We ran HSE06@PBE on a two-dimensional structure of PbF4 in I4/mmm, No. 139 (3-layer-thick film) and found that its calculated bandgap energy is 3.96 eV.

When ZrVC2(11-20) surface in R-3m, No. 166 (slab thickness = 9.3 Å) is calculated with PBEsol, the vacuum work function is 3.54 eV.

When MgZn2O3 (alloy, P63mc) is measured, the band gap is 3.99 eV (film, optical transmission). When MgZn2O3 in P3m1, No. 156 is calculated with PBE, the calculated widest band gap in the vicinity of the Fermi level is 1.376 eV and the calculated HOMO-LUMO gap is 1.376 eV.

We ran LDA on a sheet of LaOBiS2 in P4/nmm (2 layers) and found that its cleavage energy is 0.53 J m⁻².

We ran HSE06@PBE on a neutral Ge-on-Si antisite (site 3 of 4) in SnSi2Ge3 in Cm (36-atom cell) and found that its calculated widest band gap in the vicinity of the Fermi level is 0.747 eV and its calculated HOMO-LUMO gap is 0.747 eV.

We ran PBEsol on TiHfCN(11-20) surface in R3m, No. 160 (slab thickness = 6.3 Å) and found that its vacuum work function is 3.49 eV.

We ran r²SCAN+D3(BJ) on the Hf_{Sn}^{0} defect (next to 6 S) in HfSn2S5Se in P3m1, No. 156 (36-atom cell, chemical potentials of the pure elements) and found that its formation energy E_f is -3.30 eV.

When the V_{Ti}^{0} defect in TiPdSi2 in Pmc2_1, No. 26 (32-atom simulation cell) is calculated with r2SCAN, the mean density of states in a window of roughly ±0.4 eV centred on E_F is 0.423 states/eV per atom.

When the V_{Te}^{0} defect in TeO2 in P4_32_12, No. 96 (24-atom simulation cell) is calculated with PBEsol, the mean radial shift ⟨Δr⟩ of the defect's first neighbours (negative if inward) is 0.318 Å and the max. displacement of host atoms is 0.986 Å.

When ZrCl4 (P2/c) is measured, the formation enthalpy is -980.5 kJ/mol (single crystal, 298 K). We ran r²SCAN+rVV10 on ZrCl4 in P2/c, No. 13 (remark: doubtful: it includes the strain energy of another functional's geometry) and found that its ΔE_f is -2.15 eV/atom.

When Ba2BiSb2(001) surface in Immm, No. 71 (slab thickness = 5.0 Å) is calculated with PBEsol, the vacuum work function is 1.71 eV.

When the Sn_{Pt} defect (next to 6 Se) in Pt3S2Se4 in P-3m1, No. 164 (1-in-12 replacement) is calculated with rev-vdW-DF2 (remark: doubtful: it includes the strain energy of another functional's geometry), the energy of substitution is 0.17 eV.

When a two-dimensional structure of ordered GaSe0.5S0.5 in P3m1, No. 156 (3-layer-thick film) is calculated with r²SCAN+D3(BJ), the calculated bandgap energy is 1.78 eV.

We ran MACE-MPA-0+D3(BJ) (machine-learned potential) on a neutral Li interstitial in antiperovskite Li3OBr in Pm-3m (40-atom cell, from the pure elements) and found that its formation energy E_f is 0.34 eV.

When the (010) surface of NbW in Cmmm (9.0 Å film) is calculated with r²SCAN+SOC, the mean density of states in a window of roughly ±0.2 eV centred on E_F is 0.806 states/eV per atom.

We ran r²SCAN+D3(BJ) on the (11-20) surface of In2GaAs3 in P3m1 (6.4 Å film) (remark: doubtful: it includes the strain energy of another functional's geometry) and found that its surface formation energy is 0.73 J m⁻².